DFT results

Calculations on Ti2ReAl3 (No. 194) with r2SCAN meta-GGA yield a shear modulus of 101 GPa and a Young's modulus of 248 GPa.
Calculations on a Fe3Co5(111) slab (No. 65) with r2SCAN meta-GGA yield a surface energy of 2.77 J/m².
Calculations on ZnGeAsP (I212121) with r²SCAN+rVV10 yield a shear modulus of 49 GPa and a Young's modulus of 123 GPa.
With diffusion Monte Carlo on cohesion (with LDA's fixed nodes, against r²SCAN), we obtain for alpha-Al4SiC4 a correction by diffusion Monte Carlo to the cohesive energy of -0.01 eV per atom.
With r²SCAN+rVV10, we obtain for SrLa2Te4 (No. 122) a shear modulus of 27 GPa and a Young's modulus of 69 GPa.
With r2SCAN meta-GGA, we obtain for TaCo2B2 (No. 12) a net moment of 0.00 μB per atom.
With r²SCAN+U, we obtain for Mg4VO5 (C2/m) an energy of formation of -2.86 eV per atom.
Calculations on RbGeH (No. 11) with HSE06 hybrid DFT yield a calculated band gap of 0.97 eV.
Calculations on ScFeGe2 (No. 55) with r2SCAN meta-GGA yield a bulk modulus of 106 GPa.
Calculations on TbTiSi (No. 129) with r2SCAN meta-GGA yield a volume of 20.8 Å³ per atom. In the lab, it shows a volume of 20.44 Å³/atom (diffraction).
Calculations on BaAg2MnV2O8 (P-3) (start: r²SCAN) with spin-polarised G₀W₀@r²SCAN (with r²SCAN+U's spin-orbit coupling added) yield a band gap by G0W0 from r2SCAN with spin-orbit coupling of 3.00 eV, a splitting of the conduction edge between the spins by G0W0 from r2SCAN with spin-orbit coupling of 0.05 eV and a margin from the conduction edge up to the lowest empty d level by G0W0 from r2SCAN with spin-orbit coupling of 0.26 eV.
Calculations on NiAsO3 (R3) (start: HSE06) with DFT (HSE06) yield a band gap of the HSE06 run from which G0W0 starts of 3.31 eV.
Calculations on ZrWN2 (No. 62) with r2SCAN meta-GGA yield a density of 11.38 g/cm³, a cohesive energy of 6.99 eV/atom and a states at Fermi level of 0.32 per eV per atom.
With r²SCAN+U, we obtain for NiSO4 (Cmcm) a bulk modulus of 94 GPa.
Calculations on PbMg2F6 (No. 162) with r2SCAN meta-GGA yield a shear modulus of 31 GPa and a Young's modulus of 81 GPa.
Calculations on Heusler Co2MnSi with r2SCAN meta-GGA yield a density of 7.66 g/cm³, an energy above competing phases of -122 meV/atom, a cohesive energy of 4.83 eV/atom and a states at Fermi level of 0.28 per eV per atom.